First-principles data

When a 2D sheet of CrMnP₂S₆ (C2) (1L) is calculated with rev-vdW-DF2, the density of states within about 0.2 eV of the Fermi energy is 0.224 states/eV per atom, the spin polarization around the Fermi energy is -94.72 % and the maximum local spin moment is 3.940 Bohr magnetons.

When a (001) film of Au (about 10 Å thick, with Fe for the outermost Au) is calculated with DFT-PBE, the density of states within about 0.2 eV of the Fermi energy is 1.147 states/eV per atom, the spin polarization around the Fermi energy is -72.68 % and the maximum local spin moment is 3.010 Bohr magnetons.

We ran DFT-PBE on NbW(010) surface (Cmme) (6.9-Å-thick slab) and found that its density of states within about 0.2 eV of the Fermi energy is 1.001 states/eV per atom.

We ran DFT-PBE on the (100) surface of Co2HfSi2 (I4/mmm) (7.4 Å film) and found that its density of states within about 0.2 eV of the Fermi energy is 0.969 states/eV per atom.

When the (101) surface of KNi2S2 (I4/mmm) (7.3 Å film) is calculated with DFT-PBE, the density of states within about 0.2 eV of the Fermi energy is 0.921 states/eV per atom, the spin polarization around the Fermi energy is -35.49 % and the maximum local spin moment is 0.564 Bohr magnetons.

When ScNbS4 (P2/m) is calculated with DFT-PBE, the density of states within about 0.2 eV of the Fermi energy is 0.133 states/eV per atom.

When TaSiC₂(10-10) surface (P6₃mc) (11.1-Å-thick slab) is calculated with DFT-PBEsol, the density of states within about 0.2 eV of the Fermi energy is 0.212 states/eV per atom.

When Hf₂ZrCN₂(110) surface (I4mm) (6.8-Å-thick slab) is calculated with DFT-PBEsol, the density of states within about 0.2 eV of the Fermi energy is 0.220 states/eV per atom.

We ran PW91 on a (001)-oriented film of Nb (around 10 angstroms thick, outermost niobium swapped out for tantalum) and found that its density of states within about 0.2 eV of the Fermi energy is 0.881 states/eV per atom.

When fcc Co is calculated with revPBE, the density of states within about 0.2 eV of the Fermi energy is 1.113 states/eV per atom, the avg. Fermi velocity v_F is 3.878 10⁵ m/s, the spin polarization around the Fermi energy is -73.52 % and the maximum local spin moment is 1.726 Bohr magnetons. When Co (cubic close-packed (fcc), nanocrystalline, Fm-3m) is measured, the ordered moment is 1.8 μB (film, 21.6 nm, for Co, 300 K, SQUID magnetometry).

We ran WC on a (100) film of TiSi (about 7 Å thick, with Hf for the outermost Ti) and found that its density of states within about 0.2 eV of the Fermi energy is 0.513 states/eV per atom.

When a (0001) film of Ag (about 14 Å thick) is calculated with WC, the density of states within about 0.2 eV of the Fermi energy is 0.307 states/eV per atom.